| formula | space group | system | experiment | theory | result |
|---|---|---|---|---|---|
| SnTl₂Co₈Sr₃ | Pnnm | - | - | PBE | unit-cell parameter a 10.65 Å; b lattice parameter 12.55 Å; c lattice constant 4.169 Å |
| GeSiO₄ | P3̄m1 | under 2 GPa | - | PBE | unit-cell parameter a 5.447 Å; calculated density 2.360 g/cm³ |
| γ′-Co₃Ta | - | - | a = 3.647 Å (295 K), density = 12.25 g/cm³ (α, Cu3Au type, X-ray density, metastable phase, X-ray diffraction) | PBEsol | unit-cell parameter a 3.597 Å; calculated density 12.77 g/cm³; mean NN distance 2.543 Å; shortest Ta nearest-neighbour distance 2.543 Å; maximum first-shell bond length around tantalum 2.543 Å |
| BiSb₅Te₆ | P3m1 | uniaxial strain ε = +0.5% along [112̄0] | - | PBE+D3(BJ) | unit-cell parameter a 4.318 Å; c lattice constant 23.36 Å; calculated density 6.948 g/cm³; mean NN distance 3.033 Å; shortest Te nearest-neighbour distance 3.009 Å; maximum first-shell bond length around tellurium 3.386 Å |
| ZnBaSe₂ | R3̄m | under 6 GPa | - | PBE | unit-cell parameter a 4.130 Å; c lattice constant 20.05 Å; calculated density 6.066 g/cm³; mean NN distance 2.821 Å; average distance from the Zn site to its 6 nearest neighbors 2.715 Å |
| Y2AlN3 | P-3m1 | at 8 GPa | - | r²SCAN | unit-cell parameter a 3.253 Å; c lattice constant 7.867 Å; calculated density 5.684 g/cm³; mean NN distance 2.262 Å; average distance from the Y site to its 6 nearest neighbors 2.356 Å |
| InSc₂YN₄ | I4̄m2 | +2% (001) biaxial strain | - | PBE | unit-cell parameter a 4.773 Å; c lattice constant 9.213 Å; calculated density 5.534 g/cm³; mean NN distance 2.257 Å; shortest Y nearest-neighbour distance 2.384 Å; maximum first-shell bond length around yttrium 2.388 Å |
| VMoW₂S₈ | Pmm2 | uniaxial strain ε = +2% along [001] | - | PBE+D3(BJ) | unit-cell parameter a 3.138 Å; b lattice parameter 11.85 Å; c lattice constant 5.572 Å; calculated density 6.177 g/cm³; mean NN distance 2.381 Å; shortest Mo nearest-neighbour distance 2.389 Å |
| Zr₄Hf₂CB₅ | P3m1 | uniaxial strain ε = -3% along [0001] | - | PBEsol | unit-cell parameter a 3.415 Å; c lattice constant 16.31 Å; calculated density 7.945 g/cm³; mean NN distance 2.377 Å; shortest Hf nearest-neighbour distance 2.331 Å; maximum first-shell bond length around hafnium 2.432 Å |
| MoWS₃Se | P3m1 | - | - | rev-vdW-DF2 | unit-cell parameter a 3.200 Å; c lattice constant 12.54 Å; calculated density 6.793 g/cm³; mean NN distance 2.435 Å |
| TaNbMoP3 | P3m1 | +1% biaxial strain in the (0001) plane | - | PBEsol | unit-cell parameter a 3.294 Å; c lattice constant 9.726 Å; calculated density 8.409 g/cm³; mean NN distance 2.489 Å; shortest Ta nearest-neighbour distance 2.516 Å; maximum first-shell bond length around tantalum 2.521 Å |
| InPd₅As | P4/mmm | -1.5% (001) biaxial strain | unstrained InPd5As (tetragonal, P4/mmm): a = 3.966, c = 6.931 Å | PBEsol | unit-cell parameter a 3.930 Å; c lattice constant 7.083 Å; calculated density 10.96 g/cm³; mean NN distance 2.562 Å; shortest Pd nearest-neighbour distance 2.475 Å; maximum first-shell bond length around palladium 2.831 Å |